First-principles data

Hf₂SnS₃Se₃, two-dimensional crystal, under an in-plane biaxial strain of -3% by DFT-PBEsol (remark: doubtful) -> ionization energy 5.87 eV
PbHfH6 [R-3m], on the lattice of BaHfH6 by DFT-PBE -> density of states N(E) averaged over approximately EF ± 0.2 eV 0.266 states/eV per atom
W₅Mo [Cmmm] by MACE-MPA-0 (machine-learned potential) -> formation energy from the elements 0.00 eV atom⁻¹
SnWO₅ [Pmn2₁], -3% (010) biaxial strain by DFT-r2SCAN -> volume per atom 13.4 Å³/atom
TiNb₂N₃ [P-3m1] by PW91 -> density of states N(E) averaged over approximately EF ± 0.2 eV 0.448 states/eV per atom
PdAu₄Cu₃Sn₄ [C2/m], +1.6% [010] uniaxial strain, lateral dimensions fixed by DFT (LDA) -> theoretical bandgap 0.00 eV
Li₅AgO₂S [P4/mmm], uniaxial strain ε = -1.5% along [100] by optB88-vdW -> theoretical direct band gap 2.542 eV
SrMgTe₄ [P2₁/c] by DFT-PBE -> formation energy from the elements -0.80 eV atom⁻¹
half-Heusler HfPtGe [F-43m] by DFT-PBE -> length of lattice vector a 6.171 Å, crystal density 12.61 g/cc, average distance from each atom to its closest neighbor 2.672 Å
ZrTi3Si4 [Pm], -1% biaxial strain in the (001) plane by PET-OMat-S (machine-learned potential) -> volume per atom 15.5 Å³/atom
Re2SSeTe2 [P3m1] by DFT-r2SCAN -> theoretical bandgap 0.00 eV
MgSiO₃ [C2/m], uniaxial strain ε = +0.75% along [010] by DFT-PBEsol -> volume per atom 10.1 Å³/atom; vs measured: unstrained MgSiO3 (Pbca): volume 10.42 Å³/atom (diffraction)
InGa₄AlN₆ [P3m1], uniaxial strain ε = -3% along [0001] by GW (G0W0@PBE) -> theoretical direct band gap 2.332 eV
Cd3Mn2Te5 [R-3m], +1.5% uniaxial strain along [11-20] by DFT-PBEsol (remark: not the ground state) -> volume per atom 25.4 Å³/atom
Nb2TiVS8 [Cm] by AM05 -> net magnetic moment μ 0.05 μB per atom
CaBe2As2 [P-3m1], +2% uniaxial strain along [0001] by DFT-r2SCAN -> E(ε) − E(0) 3.042 meV per atom, σ (uniaxial, tension positive) 2.783 GPa
hexagonal WO₃ [P6/mmm] by DFT-r2SCAN -> theoretical direct band gap 1.746 eV; vs measured: WO3 (P21/c): smallest direct gap 3.5 eV (direct optical gap, photoelectrochemical)
In2GaAlP4 [P-4m2], +1% biaxial strain in the (001) plane, other dimensions held by GW (G0W0@PBE) -> theoretical bandgap 1.84 eV; vs measured: unstrained Al0.25Ga0.25In0.5P (alloy, F-43m): band gap 2.25 eV (disordered alloy, at direct-indirect crossover composition)
ordered CuIn₀.₅Al₀.₅O₂ [P-3m1] by DFT-PBE -> volume per atom 12.1 Å³/atom
W3MoO12 [P4mm], at 12 GPa by DFT-PBEsol -> length of lattice vector a 7.375 Å, c-axis lattice parameter 3.841 Å, crystal density 6.673 g/cc, maximum first-shell bond length around molybdenum 1.860 Å, relative change in volume ΔV/V0 -6.076 %
HfMoN2 [P-6m2] by PET-OMat-S (machine-learned potential) -> frequency of the lowest Γ-point optical mode (negative values denote imaginary frequencies) 154.1 cm^-1
In2GeSiO7 [C2/m], C2/m order with 0% unlike pairs by DFT-r2SCAN -> volume per atom 12.5 Å³/atom
V2MnCoAs2 [R3m], -3% biaxial strain in the (11-20) plane by DFT-PBE -> volume per atom 13.6 Å³/atom
YBO₃ [Pm-3m] by MACE-MPA-0 (machine-learned potential) -> polycrystalline longitudinal sound velocity 8.685 km/s, isotropic aggregate VS 5.069 km/s, θD from the mean sound velocity 817.4 K
ordered IrNiSi₀.₅Ge₁.₅ [Pm], +2% (001) biaxial strain by DFT-PBE -> density of states N(E) averaged over approximately EF ± 0.2 eV 0.310 states/eV per atom
ordered Ta₀.₅Nb₀.₅C [P4/mmm], +1.5% (110) biaxial strain by SevenNet-l3i5 (machine-learned potential) -> E(ε) − E(0) 11.12 meV per atom, mean in-plane normal stress in the tension-positive convention 10.20 GPa
CuIn₂GeO₆ [P-6m2] by CHGNet 0.3.0 (machine-learned potential) -> volume per atom 12.1 Å³/atom
SnGeS2 [Cm] by PET-OMat-S (machine-learned potential) -> Voigt–Reuss–Hill shear modulus 19.66 GPa, polycrystalline Young's modulus (Hill) 49.55 GPa, Poisson's ratio (Hill) 0.260, polycrystalline longitudinal sound velocity 3.657 km/s, isotropic aggregate VS 2.082 km/s, θD from the mean sound velocity 240.9 K
ordered Sn₀.₅Ge₀.₅O₂ [Cmmm] by PBE+D3(BJ) -> frequency of the lowest Γ-point optical mode (negative values denote imaginary frequencies) 108.7 cm^-1
ZrNbN2 [P-6m2], +4.5% uniaxial strain along [11-20] by DFT (LDA) (remark: without LO-TO splitting) -> highest Γ-point phonon frequency 660 cm^-1
CrNbO₄ [I-4m2] by DFT-PBE -> crystal density 4.734 g/cc, average distance from each atom to its closest neighbor 1.991 Å, length of lattice vector a 3.913 Å, c-axis lattice parameter 9.571 Å, average of the 6 shortest interatomic distances from the Cr site 2.002 Å
ordered HgS₀.₂₅Se₀.₂₅Te₀.₅ [P3m1], uniaxial strain ε = +1.6% along [0001] by PET-OMAD-S (machine-learned potential) -> volume per atom 30.9 Å³/atom